DFT results

GeSb2S4 in R-3m
functional: r2SCAN
density: 4.500 g/cm³
mean distance to the nearest neighbour: 2.525 Å
lattice constant a: 3.460 Å
lattice constant c: 47.45 Å
mean distance from the S site to its 6 nearest neighbours: 2.970 Å

TaCo₂Ni in Pmm2
functional: PBE
density: 11.82 g/cm³
mean distance to the nearest neighbour: 2.469 Å
lattice constant a: 2.735 Å
lattice constant b: 3.517 Å
lattice constant c: 5.222 Å
mean distance from the Ta site to its 12 nearest neighbours: 2.648 Å

B1 CdTe
functional: PBE
density: 6.937 g/cm³
mean distance to the nearest neighbour: 3.063 Å
lattice constant a: 6.125 Å
shortest distance from Cd to another atom: 3.063 Å
experiment: CdTe (zinc blende, F-43m): density 5.8 g/cm³

MgI₂ in R3̄m
functional: PBE+D3(BJ)
density: 4.580 g/cm³
mean distance to the nearest neighbour: 2.911 Å
lattice constant a: 4.122 Å
lattice constant c: 20.56 Å
mean distance from the I site to its 3 nearest neighbours: 2.911 Å
experiment: MgI2 (P-3m1): density 4.43 g/cm³ (298 K)

NaMgF3 in Pm-3m
functional: PBEsol
density: 2.924 g/cm³
mean distance to the nearest neighbour: 2.111 Å
lattice constant a: 3.898 Å
mean distance from the Na site to its 12 nearest neighbours: 2.756 Å
experiment: a = 3.955 Å (perovskite, high-temperature form, above 900 C); NaMgF3 (neighborite, Pnma): density 3.03 g/cm³ (measured specific gravity)

ZrS₂ in P6₃/mmc
functional: PBE+D3(BJ)
density: 3.981 g/cm³
mean distance to the nearest neighbour: 2.576 Å
lattice constant a: 3.541 Å
lattice constant c: 11.94 Å
shortest distance from Zr to another atom: 2.576 Å
experiment: ZrS2 (P-3m1): density 3.78 g/cm³

orthorhombic perovskite BaTiO₃
functional: PBEsol
density: 6.028 g/cm³
mean distance to the nearest neighbour: 2.070 Å
lattice constant a: 3.961 Å
lattice constant b: 5.684 Å
lattice constant c: 5.707 Å
shortest distance from Ti to another atom: 1.866 Å
experiment: a = 3.99, b = 5.669, c = 5.682 Å (diffraction, on the paper's own axes); BaTiO3 (phase not stated): density 6.02 g/cm³ (with 0.45 wt% Fe2O3)

TiGeO₄ in F4̄3m
functional: r2SCAN
density: 2.253 g/cm³
mean distance to the nearest neighbour: 1.746 Å
lattice constant a: 8.162 Å
mean distance from the Ti site to its 4 nearest neighbours: 1.799 Å

Ta₂W₂CN₃ in P3m1
functional: PBE
density: 15.40 g/cm³
mean distance to the nearest neighbour: 2.180 Å
lattice constant a: 2.949 Å
lattice constant c: 11.21 Å
mean distance from the W site to its 6 nearest neighbours: 2.180 Å

α-CsCl in Pm3̄m
functional: PBEsol
density: 4.177 g/cm³
mean distance to the nearest neighbour: 3.516 Å
lattice constant a: 4.060 Å
shortest distance from Cs to another atom: 3.516 Å
experiment: density 3.988 g/cm³ (CsCl type), a = 4.12 Å (CsCl structure, 293 K)

ZnSiBi₂ in I4̄2d
functional: PBEsol
density: 7.039 g/cm³
mean distance to the nearest neighbour: 2.694 Å
lattice constant a: 6.255 Å
lattice constant c: 12.33 Å
mean distance from the Bi site to its 4 nearest neighbours: 2.696 Å

SnSi3 in Pmma
functional: r2SCAN
density: 3.643 g/cm³
mean distance to the nearest neighbour: 2.420 Å
lattice constant a: 3.990 Å
lattice constant b: 8.127 Å
lattice constant c: 5.707 Å
mean distance from the Sn site to its 4 nearest neighbours: 2.664 Å

WSnS₄ in Cmmm
functional: PBEsol
density: 5.712 g/cm³
mean distance to the nearest neighbour: 2.404 Å
lattice constant a: 7.993 Å
lattice constant b: 8.067 Å
lattice constant c: 3.885 Å
mean distance from the W site to its 6 nearest neighbours: 2.387 Å

α-Fe
functional: PBE
density: 8.177 g/cm³
mean distance to the nearest neighbour: 2.451 Å
lattice constant a: 2.831 Å
mean distance from the Fe site to its 8 nearest neighbours: 2.451 Å
experiment: density 7.87 g/cm³ (α, bcc, 298 K), a = 2.87 Å (298 K)

GaAlSb2 in P-4m2
functional: PBEsol
density: 4.897 g/cm³
mean distance to the nearest neighbour: 2.654 Å
lattice constant a: 4.343 Å
lattice constant c: 6.115 Å
shortest distance from Ga to another atom: 2.652 Å

Zr₄CN₃ in Cmmm
functional: PBEsol
density: 7.261 g/cm³
mean distance to the nearest neighbour: 2.282 Å
lattice constant a: 6.477 Å
lattice constant b: 9.148 Å
lattice constant c: 3.234 Å
mean distance from the Zr site to its 6 nearest neighbours: 2.288 Å

L21 Cu₂CoSn
functional: r2SCAN
density: 9.267 g/cm³
mean distance to the nearest neighbour: 2.608 Å
lattice constant a: 6.022 Å
mean distance from the Co site to its 8 nearest neighbours: 2.608 Å
experiment: a = 5.982 Å (Heusler)

GeSn2N4 in Pm
functional: PBEsol
density: 5.855 g/cm³
mean distance to the nearest neighbour: 1.939 Å
lattice constant a: 8.455 Å
lattice constant b: 3.305 Å
lattice constant c: 8.482 Å
β of the conventional cell: 118.8 °

Pt₂Ge in P6₃/mmc
functional: PBEsol
density: 16.73 g/cm³
mean distance to the nearest neighbour: 2.567 Å
lattice constant a: 4.199 Å
lattice constant c: 6.014 Å
mean distance from the Pt site to its first shell of neighbours: 2.826 Å

ZrHfN2 in P-6m2
functional: PBEsol
density: 10.67 g/cm³
mean distance to the nearest neighbour: 2.258 Å
lattice constant a: 3.143 Å
lattice constant c: 5.414 Å
mean distance from the Hf site to its 6 nearest neighbours: 2.253 Å

ordered Sc₀.₅Al₀.₅N in Fd3̄m
functional: PBEsol
density: 4.261 g/cm³
mean distance to the nearest neighbour: 2.110 Å
lattice constant a: 8.542 Å

Zn₆S₃SeTe₂ in P3m1
functional: LDA
density: 5.267 g/cm³
mean distance to the nearest neighbour: 2.357 Å
lattice constant a: 3.929 Å
lattice constant c: 19.40 Å
mean distance from the Zn site to its 4 nearest neighbours: 2.417 Å

AuInSn in Cm
functional: PBEsol
density: 10.21 g/cm³
mean distance to the nearest neighbour: 2.793 Å
lattice constant a: 6.339 Å
lattice constant b: 3.643 Å
lattice constant c: 6.066 Å
β of the conventional cell: 90.09 °

K4BeAs2 in R-3m
functional: PBEsol
density: 2.228 g/cm³
mean distance to the nearest neighbour: 2.800 Å
lattice constant a: 5.623 Å
lattice constant c: 25.74 Å
mean distance from the Be site to its 2 nearest neighbours: 2.077 Å
experiment: a = 5.681, c = 25.8 Å (structure determination)

Sn₅C₃ in P4̄3m
functional: PBEsol
density: 6.521 g/cm³
mean distance to the nearest neighbour: 2.321 Å
lattice constant a: 5.432 Å
mean distance from the Sn site to its 4 nearest neighbours: 2.411 Å

CeGdCuO₄ in Cmcm
functional: PBEsol
density: 7.966 g/cm³
mean distance to the nearest neighbour: 2.148 Å
lattice constant a: 5.506 Å
lattice constant b: 11.67 Å
lattice constant c: 5.513 Å
mean distance from the Ce site to its 8 nearest neighbours: 2.437 Å

HfWO₄ in P4/mmm
functional: PBEsol
density: 11.62 g/cm³
mean distance to the nearest neighbour: 2.130 Å
lattice constant a: 3.538 Å
lattice constant c: 4.864 Å
mean distance from the W site to its 4 nearest neighbours: 2.122 Å

NbMoN₂ in Pmm2
functional: PBE
density: 8.537 g/cm³
mean distance to the nearest neighbour: 2.208 Å
lattice constant a: 2.861 Å
lattice constant b: 2.917 Å
lattice constant c: 5.054 Å
mean distance from the Nb site to its 6 nearest neighbours: 2.213 Å

Hf₃ScTi₄Si₈ in Pm
functional: PBEsol
density: 6.589 g/cm³
mean distance to the nearest neighbour: 2.512 Å
lattice constant a: 6.717 Å
lattice constant b: 3.669 Å
lattice constant c: 10.19 Å
β of the conventional cell: 90.14 °

TiPtS₂Se₂ in P3m1
functional: PBE+D3(BJ)
density: 6.422 g/cm³
mean distance to the nearest neighbour: 2.473 Å
lattice constant a: 3.554 Å
lattice constant c: 10.99 Å
mean distance from the Ti site to its 6 nearest neighbours: 2.459 Å

Nb2TiN3 in I4/mmm
functional: PBEsol
density: 7.535 g/cm³
mean distance to the nearest neighbour: 2.130 Å
lattice constant a: 3.064 Å
lattice constant c: 12.95 Å
mean distance from the Nb site to its 6 nearest neighbours: 2.175 Å

Sn in Imma
functional: PBE
density: 6.949 g/cm³
mean distance to the nearest neighbour: 3.075 Å
lattice constant a: 5.721 Å
lattice constant b: 6.133 Å
lattice constant c: 3.234 Å
mean distance from the Sn site to its 6 nearest neighbours: 3.163 Å
experiment: Sn (A5, I41/amd): density 7.3 g/cm³ (298 K)